LDA run on Mg3Zn5O8 (space group R3m) finished: theoretical maximum bandgap in the neighbourhood of the Fermi energy = 1.109 eV, theoretical energy gap between occupied and unoccupied states = 1.109 eV
r2SCAN run on Mg₂SeTe (space group P4/mmm), As at the Te position, 1 out of 8 finished: theoretical maximum bandgap in the neighbourhood of the Fermi energy = 1.323 eV, theoretical energy gap between occupied and unoccupied states = 0.000 eV
HSE12 run on Sr2AgCuAs2 (space group P-6m2) finished: theoretical maximum bandgap in the neighbourhood of the Fermi energy = 0.897 eV, theoretical energy gap between occupied and unoccupied states = 0.897 eV
HSE03 run on KGeH3 (space group P21/m), Sn substituting for Ge, 1 in 6 finished: theoretical maximum bandgap in the neighbourhood of the Fermi energy = 2.905 eV, theoretical energy gap between occupied and unoccupied states = 2.905 eV
HSE06 run on NaZnSO₄F (space group C2/c), N at the O position (site 2 of 2), 1 out of 16 finished: theoretical maximum bandgap in the neighbourhood of the Fermi energy = 2.958 eV, theoretical energy gap between occupied and unoccupied states = 2.708 eV, net magnetic moment of the simulation cell (spin only) = 1 Bohr magnetons, largest on-site spin moment = 0.539 Bohr magnetons
evGW0@PBEsol run on rock-salt KBr, Na at the K position, 1 out of 16 finished: theoretical maximum bandgap in the neighbourhood of the Fermi energy = 6.934 eV, theoretical energy gap between occupied and unoccupied states = 6.934 eV [observed: undoped KBr (Fm-3m): band gap = 7.3 eV (300 K)]
TASK run on SnS (space group P2₁/m) finished: theoretical maximum bandgap in the neighbourhood of the Fermi energy = 0.898 eV, theoretical energy gap between occupied and unoccupied states = 0.898 eV [observed: SnS (alpha-SnS, orthorhombic Pnma): band gap = 1.05 eV]
rVV10 run on Ga₅Al₃TeSe₇ (space group P3m1) finished: theoretical maximum bandgap in the neighbourhood of the Fermi energy = 0.259 eV, theoretical energy gap between occupied and unoccupied states = 0.259 eV
HSE06 run on MgSc2SnO6 (space group R3) finished: theoretical maximum bandgap in the neighbourhood of the Fermi energy = 5.630 eV, theoretical energy gap between occupied and unoccupied states = 5.630 eV
HSE06 run on β-ZnP2 (space group P21/c), Ga substituting for P (site 3 of 4), 1 in 16 finished: theoretical maximum bandgap in the neighbourhood of the Fermi energy = 0.887 eV, theoretical energy gap between occupied and unoccupied states = 0.887 eV [observed: undoped ZnP2 (P21/c): band gap = 1.6 eV (a direct gap, at an unstated temperature, from exciton absorption spectra)]
HISS run on Cd4Zn3S4Se3 (space group R3m), neutral Cd vacancy (site 1 of 4), 42-atom cell (remark: doubtful: the moment doesn't fit the electron count, so bands are partly filled on this k-mesh) finished: theoretical maximum bandgap in the neighbourhood of the Fermi energy = 1.482 eV, theoretical energy gap between occupied and unoccupied states = 0.000 eV, net magnetic moment of the simulation cell (spin only) = 1 Bohr magnetons, largest on-site spin moment = 0.579 Bohr magnetons
r2SCAN run on CdZn₇S₇Se (space group P3m1) finished: theoretical maximum bandgap in the neighbourhood of the Fermi energy = 1.310 eV, theoretical energy gap between occupied and unoccupied states = 1.310 eV
N12-SX run on Na₂Li₂ZrO₄ (space group C2/m), neutral interstitial Li, supercell of 27 atoms (remark: doubtful: the moment doesn't fit the electron count, so bands are partly filled on this k-mesh) finished: theoretical maximum bandgap in the neighbourhood of the Fermi energy = 3.785 eV, theoretical energy gap between occupied and unoccupied states = 0.157 eV, net magnetic moment of the simulation cell (spin only) = 0.802 Bohr magnetons, largest on-site spin moment = 0.040 Bohr magnetons
HSE06 run on Cs₃RbS₂ (space group P4̄m2), O at the S position, 1 out of 16 finished: theoretical maximum bandgap in the neighbourhood of the Fermi energy = 2.551 eV, theoretical energy gap between occupied and unoccupied states = 2.551 eV
GW (G₀W₀@r2SCAN) run on Na₃Sn₂F₆Cl (space group R3̄c), Pb at the Sn position, 1 out of 4 finished: theoretical maximum bandgap in the neighbourhood of the Fermi energy = 5.096 eV, theoretical energy gap between occupied and unoccupied states = 5.096 eV [observed: undoped Na3Sn2F6Cl (R-3c): band gap = 3.88 eV (UV-vis-NIR diffuse reflectance)]
LDA run on AgCd₂AlTe₄ (space group I4̄2m) finished: theoretical maximum bandgap in the neighbourhood of the Fermi energy = 0.754 eV, theoretical energy gap between occupied and unoccupied states = 0.754 eV
HSEsol run on Cd₅Zn₃Se₈ (space group P3m1), neutral interstitial Zn, supercell of 48 atoms finished: theoretical maximum bandgap in the neighbourhood of the Fermi energy = 0.723 eV, theoretical energy gap between occupied and unoccupied states = 0.646 eV
DD-r2SCANH run on Tl₃CO₃F (space group P6₃/m) finished: theoretical maximum bandgap in the neighbourhood of the Fermi energy = 4.542 eV, theoretical energy gap between occupied and unoccupied states = 4.542 eV
B3LYP run on BaTiO₃ (space group Amm2), Mg at the Ti position, 1 out of 8 finished: theoretical maximum bandgap in the neighbourhood of the Fermi energy = 2.775 eV, theoretical energy gap between occupied and unoccupied states = 1.682 eV, largest on-site spin moment = 0.762 Bohr magnetons [observed: undoped BaTiO3 (perovskite, P4mm): band gap = 3.3 eV (approximate)]
N12 run on HfSe₃ (space group P2₁/m) finished: theoretical maximum bandgap in the neighbourhood of the Fermi energy = 0.261 eV, theoretical energy gap between occupied and unoccupied states = 0.261 eV [observed: band gap = 1.02 eV]
PBEsol run on YSc₂InN₄ (space group Pmmm), neutral Sc vacancy, supercell of 32 atoms (remark: doubtful: the moment doesn't fit the electron count, so bands are partly filled on this k-mesh) finished: theoretical maximum bandgap in the neighbourhood of the Fermi energy = 1.169 eV, theoretical energy gap between occupied and unoccupied states = 0.000 eV
HSE06 run on MgZnS₂ (space group I4̄2d), neutral Mg-on-Zn antisite, supercell of 32 atoms finished: theoretical maximum bandgap in the neighbourhood of the Fermi energy = 4.034 eV, theoretical energy gap between occupied and unoccupied states = 4.034 eV
HSE06 run on gamma-Mg₂GeO₄, P at the O position, 1 out of 32 finished: theoretical maximum bandgap in the neighbourhood of the Fermi energy = 1.500 eV, theoretical energy gap between occupied and unoccupied states = 0.809 eV, net magnetic moment of the simulation cell (spin only) = 1 Bohr magnetons, largest on-site spin moment = 0.375 Bohr magnetons [observed: Mg2GeO4 (spinel, Fd-3m): optical gap = 5.1 eV (film, spectroscopic ellipsometry)]
HSE06 run on spinel ZnGa₂O₄ (space group Fd3̄m), vanadium at the Zn position, 1 out of 4 (remark: doubtful: the moment doesn't fit the electron count, so bands are partly filled on this k-mesh) finished: theoretical maximum bandgap in the neighbourhood of the Fermi energy = 2.482 eV, theoretical energy gap between occupied and unoccupied states = 0.000 eV, net magnetic moment of the simulation cell (spin only) = 2.75 Bohr magnetons, largest on-site spin moment = 2.447 Bohr magnetons
RS-DDH run on KTaN₂ (space group I4̄2d) finished: theoretical maximum bandgap in the neighbourhood of the Fermi energy = 4.036 eV, theoretical energy gap between occupied and unoccupied states = 4.036 eV [observed: KTaN2 (Pbca): band gap = 2.5 eV (powder, diffuse reflectance)]
HSE06 run on La2Sn2O7 (space group Fd-3m), Sc substituting for Sn, 1 in 8 finished: theoretical maximum bandgap in the neighbourhood of the Fermi energy = 4.321 eV, theoretical energy gap between occupied and unoccupied states = 0.000 eV, net magnetic moment of the simulation cell (spin only) = 1 Bohr magnetons, largest on-site spin moment = 0.102 Bohr magnetons [observed: undoped La2Sn2O7 (cubic, Fd-3m): optical gap = 3.93 eV (hydrothermal powder, 13 nm crystallites, from absorption edge, UV-vis diffuse reflectance)]
PBEsol run on Ga₄Al₂AsSb₅ (space group P1), Sn at the Ga position (next to 4 Sb), 1 out of 12 finished: theoretical maximum bandgap in the neighbourhood of the Fermi energy = 0.275 eV, theoretical energy gap between occupied and unoccupied states = 0.000 eV
HISS run on orthorhombic SiSe2 (space group Ibam) finished: theoretical maximum bandgap in the neighbourhood of the Fermi energy = 3.038 eV, theoretical energy gap between occupied and unoccupied states = 3.038 eV [observed: SiSe2 (phase not stated): band gap = 2.4 eV]
r2SCAN+D3(BJ)-ATM run on YSc₄InN₆ (space group P3m1) finished: theoretical maximum bandgap in the neighbourhood of the Fermi energy = 0.770 eV, theoretical energy gap between occupied and unoccupied states = 0.770 eV
HSE06 run on orthorhombic perovskite KNbO₃, Hf at the K position, Hf doping level: 16.7% finished: theoretical maximum bandgap in the neighbourhood of the Fermi energy = 3.485 eV, theoretical energy gap between occupied and unoccupied states = 0.000 eV
PBEsol run on ZnGaAsS (space group R3m), Sn substituting for Ga, 1 in 13 finished: theoretical maximum bandgap in the neighbourhood of the Fermi energy = 0.762 eV, theoretical energy gap between occupied and unoccupied states = 0.000 eV
GW (G₀W₀@r2SCAN) run on rhombohedral β-CuCNS, Te at the Cu position, 1 out of 8 finished: theoretical maximum bandgap in the neighbourhood of the Fermi energy = 1.301 eV, theoretical energy gap between occupied and unoccupied states = 0.964 eV [observed: undoped CuCNS (beta, hexagonal (rhombohedral), R3m): band gap = 3.6 eV (powder, UV-visible absorption)]